DFT results

Calculations on MnRuCo2Pb2 in P-3m1 (+1.5% uniaxial strain along [1-100], other dimensions held) with PBE yield a DOS near E_F (about ±0.2 eV) of 0.614 states/eV per atom, a DOS spin polarization near E_F of 10.90 %, a largest atomic spin magnetic moment of 3.505 μB, a strain energy of 2.282 meV atom⁻¹ and a longitudinal stress in uniaxial tension (+) or compression (−) of 2.923 GPa.
Calculations on monoclinic ordered Ti0.5Hf0.5SeTe in Pm, #6 with PBE+D3(BJ) yield a mean atomic volume of 24.7 Å3/atom.
Experimentally, CoPd (alloy, Fm-3m) has a saturation moment per atom of 1.165 μB (magnetic induction). With PW91, we obtain for trigonal CoPd in P-3m1, #164 (remark: not the ground state) a magnetic moment per atom of 0.00 μ_B/atom.
Calculations on monoclinic NiPd2AuSi4 in Pm, #6 with MACE-MPA-0 (machine-learned potential) yield a lowest q = 0 optical phonon frequency ν_opt (minus sign if imaginary) of 48.79 cm^-1.
Measurements on WK2O4 (C2/m) find a = 12.39, b = 6.105, c = 7.56 Å (crystal structure determination, on the paper's own axes). Measurements on unstrained WK2O4 (monoclinic, C2/m) find a density of 4.208 g/cm³. Calculations on monoclinic WK2O4 in C2/m, #12 ((001) plane strained biaxially by +0.8%) with PBEsol yield an a of 12.42 Å, a lattice parameter b of 6.149 Å, a cell length c of 7.517 Å, a mass density of 4.210 g/cc, a mean NN distance of 2.033 Å and a smallest first-neighbour distance of oxygen of 1.785 Å.
With r2SCAN, we obtain for a 2D sheet of TiZrSnS6 a calculated bandgap of 0.82 eV.
With PBEsol+U, we obtain for tetragonal HgLi6O4 in P4_2/nmc, #137 an orientationally averaged effective hole mass (harmonic average) of 1.973 mₑ.
Calculations on hexagonal ordered Ti0.5Zr0.5Ge in P-6m2, #187 with PBE yield a formation energy of -0.41 eV atom⁻¹.
With PBE+D3(BJ), we obtain for monoclinic NbGaS4 in P2/m, #10 an a of 5.526 Å, a lattice parameter b of 3.415 Å, a cell length c of 6.187 Å, a mass density of 4.141 g/cc, a mean NN distance of 2.413 Å and a β (conventional cell) of 92.44 deg.
In experiments on PbSb2O6 (P-31m), the optical gap is 3.54 eV (taking the edge as indirect, at an unstated temperature, by diffuse reflectance, on a powder). Calculations on rhombohedral PbSb2O6 in R-3m, #166 with PBEsol yield a calculated bandgap of 2.21 eV.
Experiment gives SnO2 (Pbcn) a = 4.714, b = 5.727, c = 5.214 Å (powder, X-ray diffraction, on the paper's own axes). Experiment gives SnO2 (cassiterite, P42/mnm) a density of 6.8 g/cm³ (natural mineral, specific gravity). Calculations on alpha-PbO2-type SnO2 with PBE yield a mass density of 6.764 g/cc, a mean NN distance of 2.064 Å, an a of 4.789 Å, a lattice parameter b of 5.825 Å, a cell length c of 5.305 Å and an average distance from the Sn site to its 7 nearest neighbors of 2.265 Å.
Experiment gives unstrained BaFeO3 (cubic perovskite, Pm-3m) a saturation moment per atom of 0.7 μB (powder, in a saturating field, magnetisation). Calculations on cubic BaFeO3 in Pm-3m (-1% biaxial strain in the (001) plane) with PBEsol yield a magnetic moment per atom of 0.70 μ_B/atom.
With revPBE, we obtain for trigonal PtCoRuSi6 in P-3m1, #164 (ordered P-3m1 structure with 0% unlike-atom pairs) a DOS near E_F (about ±0.4 eV) of 0.314 states/eV per atom.
With CHGNet 0.3.0 (machine-learned potential), we obtain for Ba2BiTaO6 in R-3 (+1.5% biaxial strain in the (10-10) plane) a strain energy of 1.203 meV atom⁻¹ and a ⟨σ_∥⟩ (tension positive) of 1.570 GPa.
With PBEsol, we obtain for W2GeSi3 in Pm (+3% uniaxial strain along [001], other dimensions held) a DOS near E_F (about ±0.4 eV) of 0.174 states/eV per atom, a strain energy of 16.80 meV atom⁻¹ and a longitudinal stress in uniaxial tension (+) or compression (−) of 12.52 GPa.
With PBEsol, we obtain for Hf2ZrTiO8 in I-42m (-1.6% uniaxial strain along [100]) a calculated bandgap of 3.32 eV.
Calculations on orthorhombic ordered Sn0.2Si0.8C in Imm2, #44 ((001) plane strained biaxially by -0.5%) with MACE-MPA-0 (machine-learned potential) yield a strain energy of 0.590 meV atom⁻¹ and a ⟨σ_∥⟩ (tension positive) of -1.637 GPa.
Experimentally, unstrained GaN (P63mc) has a volume of 11.52 Å³/atom (diffraction). Calculations on zinc-blende GaN in F-43m (+1.6% uniaxial strain along [001]) with Tersoff (force field) yield a mean atomic volume of 11.4 Å3/atom.
With HSE06@PBE, we obtain for rhombohedral AlInO3 in R32, #155 ((10-10) plane strained biaxially by +1%) a calculated minimum direct band gap of 4.454 eV.
Calculations on orthorhombic ordered Mo0.75W0.25S2 in Imm2, #44 with optB88-vdW (remark: without LO-TO splitting) yield a top zone-centre optical mode of 451 cm^-1.
Calculations on hexagonal K10N3Br in P-6m2, #187 with PET-OMAD-S (machine-learned potential) yield a lowest q = 0 optical phonon frequency ν_opt (minus sign if imaginary) of -35.82 cm^-1.
Calculations on CdZnSSe in P3m1 (-2.4% biaxial strain in the (0001) plane) with Stillinger-Weber (force field) (remark: without LO-TO splitting) yield a top zone-centre optical mode of 434 cm^-1.
Calculations on rhombohedral Hf5C2N3 in R-3m, #166 with PBE yield an a of 3.243 Å, a cell length c of 39.65 Å, a mass density of 13.22 g/cc, a mean NN distance of 2.277 Å, a smallest first-neighbour distance of nitrogen of 2.262 Å and a maximum distance from N to its first-shell neighbors of 2.328 Å.
Calculations on orthorhombic ordered Sc2FeIn0.5Al0.5 in Pmmm, #47 with PET-OMat-S (machine-learned potential) yield a formation energy of -0.31 eV atom⁻¹.
With SevenNet-l3i5 (machine-learned potential), we obtain for trigonal PbSi7C8 in P3m1, #156 a mean atomic volume of 11.4 Å3/atom.
Calculations on monoclinic ordered Zr0.25Ti0.75Si in Pm, #6 ((001) plane strained biaxially by +2.4%) with LDA yield a calculated bandgap of 0.00 eV.
With PBEsol, we obtain for tetragonal SnSrLi2S4 in I-42m, #121 (2 GPa) an orientationally averaged effective hole mass (harmonic average) of 0.727 mₑ.
Calculations on monoclinic TaTiSi4 in Pm, #6 with vdW-DF-C09 yield a DOS near E_F (about ±0.4 eV) of 0.394 states/eV per atom.
With PBEsol, we obtain for monoclinic AlSc2YN4 in C2/m, #12 (remark: without LO-TO splitting) a top zone-centre optical mode of 656 cm^-1.
With rev-vdW-DF2, we obtain for hexagonal SnZnN2 in P-6m2, #187 a mass density of 6.533 g/cc, a mean NN distance of 2.033 Å, an a of 3.522 Å, a cell length c of 5.018 Å and an average distance from the Sn site to its 3 nearest neighbors of 2.033 Å.
Calculations on tetragonal CrZrN2 in P4/mmm, #123 with PW91 yield a DOS near E_F (about ±0.2 eV) of 0.349 states/eV per atom, a mean Fermi velocity ⟨v_F⟩ of 5.836 10⁵ m/s, a DOS spin polarization near E_F of 15.27 % and a largest atomic spin magnetic moment of 2.568 μB.
Calculations on IrPtO4 in P-3m1 (-1.6% biaxial strain in the (0001) plane) with PBE+D3(BJ) yield a mean atomic volume of 11.8 Å3/atom.